## corundum-type V2O3 (R-3c), at 6 GPa
DFT (PBEsol) results
theoretical VBM–CBM gap: 0.00 eV
experimental value: V2O3 (phase not stated) at ambient pressure: band gap = 0.66 eV (70 K)

## cubic Laves phase uranium dialuminide, +2% uniaxial strain along [001]
TM results
atomic volume: 18.7 Å³ per atom

## HgZn2SeTe2 (P3m1, trigonal)
TASK results
electron effective mass: 0.11 m_e

## rhombohedral Bi (R-3m)
PET-OMat-S (machine-learned potential) results
atomic volume: 36.6 Å³ per atom
experimental value: volume = 35.38 Å³/atom (diffraction)

## UPtSn (P-62m, hexagonal), +1.5% uniaxial strain along [1-100]
HSE06 hybrid DFT results
magnetization M: 1.03 μB per atom

## BAl3N2P2 (P3m1, trigonal)
PET-MAD-S 1.6 (machine-learned potential) results
remark: without LO-TO splitting
maximum zone-center phonon frequency (no LO-TO splitting): 1275 1/cm

## ZrPd7Pt (Imm2)
r2SCAN meta-GGA results
ρ: 12.29 g/cc
⟨dNN⟩: 2.789 angstrom
a-axis lattice constant: 3.955 angstrom
lattice parameter b: 8.384 angstrom
cell length c: 8.408 angstrom
mean distance between the zirconium site and the 12 closest atoms: 2.795 angstrom

## Sn7Ge5Si2 (Cm, monoclinic)
PET-MAD-S 1.6 (machine-learned potential) results
Hill shear modulus: 28.00 GPa
Young's modulus (Voigt–Reuss–Hill average): 71.10 GPa
Poisson's ratio (Hill): 0.269
HV (empirical estimate): 4.229 GPa
longitudinal wave velocity of the polycrystalline aggregate: 4.117 km s⁻¹
S-wave velocity of the polycrystalline material: 2.313 km s⁻¹

## SnSi8C (R3m, rhombohedral), at 3 GPa
DFT (PBEsol) results
remark: doubtful
D(E) averaged from about 0.2 eV below to about 0.2 eV above EF: 0.169 states/eV per atom

## BaSrZrS4 (P21/m, monoclinic)
PET-MAD-S 1.6 (machine-learned potential) results
atomic volume: 29.3 Å³ per atom

## Ga4P2AsSb (P3m1, trigonal), +3% biaxial strain in the (0001) plane
N12 results
atomic volume: 23.6 Å³ per atom

## ZrZnPbAl (Pmmm, orthorhombic), -1.6% biaxial strain in the (001) plane
GAM results
atomic volume: 19.5 Å³ per atom

## C2H8Cl2N4Se2Zn (P-1, triclinic)
MACE-MPA-0+D3(BJ) (machine-learned potential) results
Hill shear modulus: 4.44 GPa
Young's modulus (Voigt–Reuss–Hill average): 12.00 GPa
Poisson's ratio (Hill): 0.352

## CaCoNi2Ga4 (R-3m)
MS-B86bl results
remark: doubtful: it includes the strain energy of another functional's geometry
formation energy per atom: -0.40 eV/atom

## VOCl, sheet
HSEsol results
magnetization M: 0.67 μB per atom

## Rb2SeI6 (Fm-3m)
DFT (PBEsol) results
ne − no: 0.000

## TaPt2Pd (Pmmn)
MN12-L results
reflectance at 589 nm: 54.35 %
index of refraction at 589 nm: 4.506
k at 589 nm: 3.027
index of refraction at 193 nm: 1.256
k at 193 nm: 2.287

## Hf2ZrSe5Te (P3m1, trigonal)
HSE06 hybrid DFT results
theoretical VBM–CBM gap: 0.00 eV

## Ag2LiSbS4 (I-42m, tetragonal)
HSE06 hybrid DFT results
theoretical VBM–CBM gap: 1.76 eV

## NiRuF6 (P312), -1% uniaxial strain along [1-100]
DFT (PBEsol) results
D(E) averaged from about 0.2 eV below to about 0.2 eV above EF: 0.606 states/eV per atom
degree of spin polarisation around EF: -99.88 %
maximum spin magnetic moment on a single atom: 1.689 μB
strain-induced change in total energy: -0.008 meV per atom
uniaxial stress σ (positive in tension): -0.868 GPa

## BaSrGeS4 (P21/m, monoclinic), -0.8% uniaxial strain along [100]
r2SCAN meta-GGA results
hole conductivity effective mass (directional harmonic mean): 0.729 m_e
strain-induced change in total energy: 0.245 meV per atom
uniaxial stress σ (positive in tension): -0.313 GPa

## VSn2S4Se2 (C2/m, monoclinic)
rVV10 results
D(E) averaged from about 0.2 eV below to about 0.2 eV above EF: 0.568 states/eV per atom
degree of spin polarisation around EF: 58.31 %
maximum spin magnetic moment on a single atom: 1.109 μB

## rock-salt neptunium monoarsenide
r2SCAN meta-GGA results
magnetization M: 1.95 μB per atom

## magnesium telluride (R3m, rhombohedral)
PET-OMat-S (machine-learned potential) results
elastic stiffness coefficient c44: 9.44 GPa
Poisson's ratio (Hill): 0.349
longitudinal wave velocity of the polycrystalline aggregate: 3.584 km s⁻¹
S-wave velocity of the polycrystalline material: 1.727 km s⁻¹
ΘD (elastic): 177.5 K

## K4HClBr2 (P2/m, monoclinic)
DFT (PBEsol) results
bulk modulus B0: 15 GPa

## Pb3SSe2 (P-3m1, trigonal), +0.75% biaxial strain in the (0001) plane
PET-MAD-S 1.6 (machine-learned potential) results
strain-induced change in total energy: 0.605 meV per atom
half-trace of the in-plane stress tensor (compression negative): 0.449 GPa

## CaLaMn4Ge4 (P4/mmm)
DFT (PBEsol) results
D(E) averaged from about 0.2 eV below to about 0.2 eV above EF: 0.684 states/eV per atom
degree of spin polarisation around EF: -22.63 %
Hill shear modulus: 57.06 GPa
Young's modulus (Voigt–Reuss–Hill average): 144.0 GPa
elastic stiffness coefficient c11: 156.9 GPa
elastic stiffness coefficient c12: 81.22 GPa

## AtIBr2 (Cmc21, orthorhombic)
HISS+SOC results
theoretical VBM–CBM gap: 1.66 eV

## Au2Te2Se (C2/m, monoclinic)
r2SCAN meta-GGA results
⟨dNN⟩: 2.797 angstrom
a-axis lattice constant: 7.077 angstrom
lattice parameter b: 4.076 angstrom
cell angle beta (conventional cell): 105.8 °
mean distance between the gold site and the 6 closest atoms: 2.806 angstrom

## LiPtPd2 (P4/mmm, tetragonal)
RPA@r²SCAN results
formation energy per atom: -0.29 eV/atom

## Ta2Ir3Co3 (Pm)
r2SCAN meta-GGA results
remark: doubtful: the cells may be in different spin or electronic states, so their differences needn't come from the stated change
reflectance at 589 nm: 57.04 %
index of refraction at 589 nm: 4.737
k at 589 nm: 3.345
index of refraction at 193 nm: 1.392
k at 193 nm: 2.486

## vacancy-ordered double perovskite Cs2SnCl6 (Fm-3m)
BLYP results
atomic volume: 37.2 Å³ per atom
experimental value: volume = 30.97 Å³/atom (diffraction)